Computed values

According to DFT-LDA, the (100) surface plane of t-HfO2 (slab thickness = 7.1 Å) has an EA of 2.57 eV. Measurements on HfO2 (phase not stated) find an electron affinity of 2.7 eV. At the PET-OMAD-S (machine-learned potential) level, BiSbSeTe2 in Cm shows an E_form of -0.23 eV/atom. At the DFT (PBE) level, the (010) surface plane of Cd4S3Se in Cm (slab thickness = 6.4 Å) shows a surface energy γ of 0.32 J/m^2. According to HSE06 hybrid DFT, the (100) surface plane of γ-P3N5 in Imm2 (slab thickness = 5.2 Å) has a theoretical E_g^dir of 2.351 eV. According to r2SCAN+D4, wurtzite AlN has an E_form of -1.68 eV/atom. Measurements on it find a formation enthalpy of -318.4 kJ/mol (wurtzite, 300 K). According to DFT-LDA, Sb substituting for Ta in TaMoS4 in P-6m2 (25% Sb) has a near-Fermi-level density of states (DOS, window half-width ≈ 0.4 eV) of 0.219 states/eV per atom. At the HSE06 hybrid DFT level, the (11-20) surface plane of Al4GaAs3Sb2 in R3m (slab thickness = 8.3 Å) shows an ionization energy of 5.46 eV. According to r2SCAN meta-GGA, K4IBr2Cl in I4/mmm has an atomic volume of 32.7 Å^3/atom. At the SevenNet-0 (machine-learned potential) level, a chlorine substitutional on selenium in antifluorite Li2Se (substituted fraction x = 1/16) shows a substitution energy E_sub of -0.25 eV. According to DFT (PBEsol), TiHfO4 in P-421m has a lattice parameter a of 4.711 angstrom, a cell length c of 6.158 angstrom, a volumetric mass density of 7.056 g/cm³, a mean NN distance of 1.968 angstrom and a shortest interatomic distance of 1.937 angstrom. Experimentally, TiHfO4 (Pbcn) has a density of 7.21 g/cm³. According to DFT (PBEsol), In3GaPAs2Sb in Pm has a mean Ga–neighbor distance (4 nearest neighbors) of 2.534 angstrom and a mean In–neighbor distance (4 nearest neighbors) of 2.646 angstrom. According to CHGNet 0.3.0+D3(BJ) (machine-learned potential), SnO in Pmn21 has an atomic volume of 18.6 Å^3/atom. When SnO (P4/nmm) is measured, the volume is 17.48 Å³/atom (diffraction). At the revTPSS level, SnAl3WTi in Fdd2 shows a near-Fermi-level density of states (DOS, window half-width ≈ 0.4 eV) of 0.615 states/eV per atom. According to rev-vdW-DF2, a 2D form of SnGeBi4Te8 in C2/m (2L) has an EA of 4.53 eV. According to DFT (PBEsol), Ga substituting for Pb in alpha-PbF2 in Pnma (1 in 8) has a lattice parameter b of 3.791 angstrom, a cell length c of 7.627 angstrom, a ⟨d_NN⟩ (dopant site, 7-fold coordination) of 2.373 angstrom and a change in cell volume per atom of -2.493 %. According to PET-OMat-S (machine-learned potential), a zirconium substitutional on titanium in TiSb2 in I4/mcm (substituted fraction x = 1/8) has a substitution energy E_sub of -0.28 eV. At the DFT (PBEsol) level, Pb substituting for Cr in CdCr2Se4 in I41/amd (1 in 8) shows a substitution energy E_sub of 0.76 eV. At the DFT (PBE) level, the (100) surface plane of CoZrH3 in Cmcm (slab thickness = 3.5 Å) shows a surface energy γ of 1.50 J/m^2. At the MS2 level, a neutral gallium interstitial in GaTi2As3 in P-6m2 (24-atom supercell, referenced to the pure elements) (remark: doubtful: it includes the strain energy of another functional's geometry) shows an E_f of 0.14 eV. According to PET-OMat-S (machine-learned potential), the (110) surface plane of NaCl-type ScS (slab thickness = 7.3 Å) has a surface energy γ of 0.96 J/m^2. At the DFT (PBEsol) level, a neutral Si vacancy in FeB-type TiSi in Pnma (32-atom cell) shows a mean outward displacement of first-shell atoms from the defect site of -0.024 angstrom and a largest host-atom relaxation distance of 0.130 angstrom. According to DFT (PBEsol), Sr3Ba in Fm-3m has a volumetric mass density of 3.140 g/cm³, a mean NN distance of 4.096 angstrom, a lattice parameter a of 9.459 angstrom, a mean Sr–neighbor distance (8 nearest neighbors) of 4.096 angstrom and a mean Ba–neighbor distance (8 nearest neighbors) of 4.096 angstrom. According to r2SCAN meta-GGA, the (10-10) surface plane of CdZn2Mg3Te6 in P31m (slab thickness = 20.1 Å) has a surface energy γ of 0.30 J/m^2. According to r2SCAN meta-GGA, a sheet of C in R-3m (2 layers) (remark: doubtful) has a work function of 4.32 eV. In the lab, C (graphene) shows a work function of 4.5 eV (monolayer, pristine, undoped).